Within DFT (PBEsol), dolomite CaMgC2O6 is found to have an average volume per atom of 10.6 Å^3/atom. In experiments on it, the volume is 10.69 Å³/atom (diffraction). rock-salt BaO (at 1.5 GPa) was studied in PET-OMAD-S (machine-learned potential) (remark: without LO-TO splitting), where its maximum zone-center phonon frequency (no LO-TO splitting) equals 97 cm^-1. Experimentally, BaO (Fm-3m) at ambient pressure has a highest zone-centre phonon of 146 cm⁻¹ (infrared TO mode). Within DFT (PBEsol), AlPO4 (I-4) is found to have a lowest zone-center optical phonon frequency (negative if imaginary) of 112.6 cm^-1. BeZn2S2Se (P3m1, #156) (+3% biaxial strain in the (0001) plane) was studied in DFT (PBEsol) (remark: without LO-TO splitting), where its maximum zone-center phonon frequency (no LO-TO splitting) equals 579 cm^-1. Within DFT (PBE), TaSiAs (P4/nmm, #129) is found to have a formation energy from the elements of -0.51 eV/atom. Within DFT (PBEsol), Zr3TiN4 (Pm-3m) is found to have a room-temperature resistivity of 17.2 uOhm cm. L12 TaCo3 (Pm-3m, #221) was studied in EAM (force field), where its lowest zone-center optical phonon frequency (negative if imaginary) equals 157.7 cm^-1. Within DFT (PBEsol), white tin (Sn) (at 1.5 GPa) is found to have an electronic density of states near the Fermi level (within about 0.2 eV) of 0.456 states/eV per atom, a mean carrier speed at the Fermi energy of 13.10 10⁵ m/s, a C11 of 74.73 GPa, a C12 of 79.24 GPa, a C13 of 38.14 GPa and a C33 of 109.5 GPa. Measurements on Sn (tetragonal, I41/amd) at ambient pressure find a C33 of 87 GPa (single crystal, 298 K, adiabatic). Measurements on Sn (β, I41/amd) at ambient pressure find a C12 of 58.5 GPa (301 K) and a C13 of 36.42 GPa (single crystal, 77 K). Measurements on Sn (β-Sn (white), I41/amd) at ambient pressure find a C11 of 72.3 GPa (300 K). half-Heusler ScNiSb (F-43m) (+2.25% biaxial strain in the (001) plane) was studied in PBEsol+SOC (remark: doubtful: the gap is so narrow that the bands may be crossed or inverted), where its calculated direct band gap equals 1.102 eV. L10 AuCu (P4/mmm) (at 12 GPa) was studied in DFT (PBEsol), where its electronic density of states near the Fermi level (within about 0.2 eV) equals 0.298 states/eV per atom, its mean carrier speed at the Fermi energy equals 10.59 10⁵ m/s, its Hill shear modulus equals 48.69 GPa, its Young's modulus (Voigt–Reuss–Hill average) equals 136.6 GPa, its C11 equals 282.8 GPa and its C12 equals 202.0 GPa. As measured, AuCu (fcc, Fm-3m) at ambient pressure has a Young's modulus of 102.97 GPa (polycrystal). zinc-blende ZnS (F-43m) (+2.4% biaxial strain in the (001) plane, other dimensions held) was studied in HSE06@PBE, where its calculated direct band gap equals 3.121 eV. When unstrained ZnS (β, F-43m) is measured, the band gap is 3.66 eV. Within DFT (PBEsol), MgZnO2 (P63mc, #186) is found to have a formation energy from the elements of -2.09 eV/atom. Li3As (Fm-3m, #225) was studied in rSCAN, where its calculated direct band gap equals 2.915 eV. rutile OsO2 was studied in DFT-LDA, where its average volume per atom equals 10.1 Å^3/atom. When it is measured, the volume is 10.75 Å³/atom (diffraction). Within DFT-LDA, defect chalcopyrite HgAl2Se4 is found to have a calculated band gap of 1.49 eV. Within PET-OMAD-S (machine-learned potential), zinc-blende BeSe (at 12 GPa) is found to have an average volume per atom of 14.9 Å^3/atom. Within DFT (PBEsol), Zr2NbCN2 (P3m1, #156) (remark: without LO-TO splitting) is found to have a maximum zone-center phonon frequency (no LO-TO splitting) of 614 cm^-1. B2 YZn (Pm-3m) was studied in PET-OMAD-S (machine-learned potential) (remark: without LO-TO splitting), where its maximum zone-center phonon frequency (no LO-TO splitting) equals 148 cm^-1. cubic Rb2S (+2.4% biaxial strain in the (110) plane) was studied in hybrid DFT (HSE06), where its calculated direct band gap equals 3.308 eV. niningerite (MgS) (+1.5% uniaxial strain along [110]) was studied in DFT (r2SCAN), where its ΔE vs. the undeformed cell equals 1.689 meV atom⁻¹ and its stress along the uniaxial loading direction (positive for tension) equals 2.041 GPa. FeAs2 (Pnnm) (-3% uniaxial strain along [100]) was studied in DFT (PBEsol) (remark: doubtful: the gap is so narrow that the bands may be inverted), where its hole effective mass (harmonic mean over directions) equals 1.710 m₀. Within DFT (r2SCAN), AlB2-type VB2 (P6/mmm, #191) (+1.5% uniaxial strain along [11-20], other dimensions held) is found to have a room-temperature resistivity of 8.7 uOhm cm. When unstrained VB2 (P6/mmm) is measured, the resistivity is 13 μΩ cm (295 K, handbook value). Within rSCAN, InAl3P4 (P-4m2, #115) is found to have a calculated band gap of 1.87 eV. Within DFT (PBEsol), antifluorite Li2O is found to have a hole effective mass (harmonic mean over directions) of 1.333 m₀. CsCl-type CaTl (Pm-3m, #221) was studied in DFT (PBEsol), where its average volume per atom equals 27.7 Å^3/atom. In experiments on it, the volume is 28.47 Å³/atom (diffraction). B2PN (P-4m2) was studied in DFT (PBEsol) (remark: doubtful), where its c-axis lattice thermal conductivity at room temperature equals 114.2 W m-1 K-1. Within DFT-LDA, AgLi (I41/amd, #141) is found to have a calculated band gap of 0.00 eV. Cu (Fm-3m, #225) (+1% uniaxial strain along [111]) was studied in DFT (PBE), where its electronic density of states near the Fermi level (within about 0.2 eV) equals 0.293 states/eV per atom, its mean carrier speed at the Fermi energy equals 11.26 10⁵ m/s, its directionally averaged bare plasma frequency equals 9.077 eV, its intraband plasma frequency ωp (E ∥ ab) equals 9.086 eV, its intraband plasma frequency ωp (E ∥ c) equals 9.061 eV and its directionally averaged resistivity–mean free path product equals 6.773 10⁻¹⁶ Ω m². In the lab, unstrained Cu (Fm-3m) shows a plasma energy of 9.3 eV (optical constants) and a plasma energy of 8.4 eV (300 K, infrared Drude fit). Within DFT (r2SCAN), Ag3In (P-3m1, #164) (remark: doubtful) is found to have a phonon-limited basal-plane resistivity at room temperature of 5.569 uOhm cm. Within PET-OMat-S (machine-learned potential), ScGaAl2N4 (R3m, #160) is found to have a compression modulus of 222 GPa. Within DFT-LDA, zinc-blende ZnTe is found to have a calculated band gap of 1.29 eV. Experiment gives ZnTe (F-43m) a band gap of 2.28 eV (zincblende, 300 K). BaAlSiH (P3m1, #156) was studied in DFT (PBEsol), where its average volume per atom equals 20.3 Å^3/atom.